Relaxed structures from a DFT study of 2H-WSe2 (P63/mmc) with S on 6.25% of the Se sites (2.0×10²¹ cm⁻³); bulk layered crystal, periodic array of neutral dopants, at the undoped r2SCAN+rVV10 lattice

They can include metastable forms, forms that only their symmetry keeps from distorting, and reference structures, such as a clean host or a free molecule. Many lattices were held, and may come from another functional.

A doped cell (W8Se15S), relaxed in r2SCAN+rVV10 on the undoped crystal's lattice:
{"group": "P3m1", "cell": {"a": 6.6, "c": 13.151}, "sites": [["S", "1b", "1/3", "2/3", 0.6346], ["Se", "1a", 0, 0, 0.1239], ["Se", "1a", 0, 0, 0.3777], ["Se", "1b", "1/3", "2/3", 0.8785], ["Se", "3d", 0.0005, 0.5002, 0.3778], ["Se", "3d", 0.3336, 0.1668, 0.6224], ["Se", "3d", 0.3338, 0.1669, 0.8758], ["Se", "3d", 0.5001, 0.0002, 0.1239], ["W", "1a", 0, 0, 0.7493], ["W", "1b", "1/3", "2/3", 0.2507], ["W", "3d", 0.0034, 0.5017, 0.7494], ["W", "3d", 0.3334, 0.1667, 0.2509]]}
